Zn2Ti3O8 in P63mc by r2SCAN+rVV10 → formation energy -2.83 eV/atom
BaThO3 in R-3 by r2SCAN+rVV10 → formation energy -3.61 eV/atom
trigonal MgTm2CS2 in P-3m1, No. 164 by r2SCAN+rVV10 → formation energy -1.66 eV/atom
triclinic In2SiO5 in P-1, No. 2 by HSE06 → formation energy -2.10 eV/atom
cubic Al2Sr3Si3O12 in Ia-3d, No. 230 by r2SCAN → formation energy -3.21 eV/atom
rock-salt ScP in Fm-3m by r2SCAN → formation energy -1.69 eV/atom; vs experiment: formation enthalpy -343 kJ/mol (298 K, Knudsen effusion at 1767-2209 K)
rhombohedral AlMn4N5 in R-3m, No. 166 by r2SCAN → formation energy -0.72 eV/atom
monoclinic Ir2Nd2O7 in P2_1, No. 4 by r2SCAN → formation energy -2.11 eV/atom